Simulation summary

compound; symmetry; system; functional; remark; highest optical phonon frequency at Γ [cm^-1]; measured
GaInN2; Pmc2_1, no. 26; +1.5% uniaxial strain along [010]; GFN1-xTB (tight binding); without LO-TO splitting; 456; -
B4 MgO; -; +1.5% shear strain between [11-20] and [1-100]; PBEsol; without LO-TO splitting; 528; unstrained MgO (rocksalt, Fm-3m): highest zone-centre phonon 401 cm⁻¹ (powder, IR absorption)
AlCu2InO4; P-3m1; -1.6% biaxial strain in the (0001) plane; MACE-MPA-0+D3(BJ) (machine-learned potential); without LO-TO splitting; 738; -
HfLi2MoO6; R3, no. 146; -; CHGNet 0.3.0 (machine-learned potential); without LO-TO splitting; 764; -
HIV; P6_3/mmc, no. 194; -; PET-OMat-S (machine-learned potential); without LO-TO splitting; 1923; -
Mo2N3Nb; P-3m1, no. 164; -; MACE-MPA-0 (machine-learned potential); without LO-TO splitting; 605; -
α-Ti; P6_3/mmc, no. 194; +0.5% uniaxial strain along [1-100]; GFN1-xTB (tight binding); without LO-TO splitting; 307; -
hexagonal Si2W; P6_222, no. 180; -; PBE; without LO-TO splitting; 407; Si2W (I4/mmm): highest zone-centre phonon 450 cm⁻¹ (film, Raman scattering)
rock-salt TiC; Fm-3m; +2% uniaxial strain along [001]; MACE-MPA-0 (machine-learned potential); without LO-TO splitting; 462; -
Ga2AlSbAs2; P3m1; -; PBEsol; without LO-TO splitting; 330; -
Al2As3In; P3m1, no. 156; +2.4% uniaxial strain along [0001], other dimensions held; PBEsol; without LO-TO splitting; 349; -
HfSi3C4; P3m1; -; SevenNet-0 (machine-learned potential); without LO-TO splitting; 849; -
hexagonal-diamond Ge; -; at 4.5 GPa; optB88-vdW; without LO-TO splitting; 295; Ge (4-layer polytype, P63/mmc) at ambient pressure: highest zone-centre phonon 299 cm⁻¹ (powder, Raman)
Na3SSe5Y3; Cm, no. 8; at 4 GPa; r2SCAN; without LO-TO splitting; 260; -
Cu2Hg2N; P4/mmm; -; PET-OMat-S (machine-learned potential); without LO-TO splitting; 546; -
ZnTe; P6422; +0.75% biaxial strain in the (0001) plane; LDA; without LO-TO splitting; 206; unstrained ZnTe (zinc blende, F-43m): highest zone-centre phonon 177 cm⁻¹ (single crystal, 300 K, off-resonance Raman)
GeS2Sn; Cm, no. 8; -; PET-OMat-S (machine-learned potential); without LO-TO splitting; 240; -
SnZnTe2; -; sheet; PBE; without LO-TO splitting; 200; -
In2SSe; -; atomically thin sheet; PBE; without LO-TO splitting; 263; -
CSi9; R3m, no. 160; -; MACE-MPA-0 (machine-learned potential); without LO-TO splitting; 627; -
BaCaMg4Sb4; P2/m, no. 10; -; PET-OMat-S (machine-learned potential); without LO-TO splitting; 256; -
CoCuNiTi; P4mm, no. 99; -; PET-OMat-S (machine-learned potential); without LO-TO splitting; 254; -
B2 CoFe; -; +2% biaxial strain in the (001) plane; SevenNet-l3i5 (machine-learned potential); without LO-TO splitting; 176; -
HgS2Zn; P3m1, no. 156; -1% biaxial strain in the (10-10) plane; PBEsol; without LO-TO splitting; 331; -
Ga2SSe; P-6m2, no. 187; -; r2SCAN+rVV10; without LO-TO splitting; 352; GaSe0.5S0.5 (alloy, layered hexagonal, P63/mmc): highest zone-centre phonon 340 cm⁻¹ (Raman spectroscopy)
SSbScTe2; Cm, no. 8; -; PET-OMAD-S (machine-learned potential); without LO-TO splitting; 274; -
CaCdCl4; -; atomically thin sheet, on the lattice of CaZnCl4; MACE-MPA-0 (machine-learned potential); without LO-TO splitting; 276; -
AsBrMg2; R3m, no. 160; at 2 GPa; vdW-DF-cx; without LO-TO splitting; 343; -
GeHf5N8; I-4, no. 82; -; PBE; without LO-TO splitting; 779; -
Si5Sn; P3m1, no. 156; -; GFN1-xTB (tight binding); without LO-TO splitting; 467; -
wurtzite GeSi; P6_3mc, no. 186; +2% uniaxial strain along [1-100], other dimensions held; r2SCAN; without LO-TO splitting; 407; Si0.5Ge0.5 (diamond-type random alloy, Fd-3m): highest zone-centre phonon 490 cm⁻¹ (film, 300 K, Raman scattering)
MnV; Pm-3m, no. 221; -; MACE-MPA-0 (machine-learned potential); without LO-TO splitting; 233; -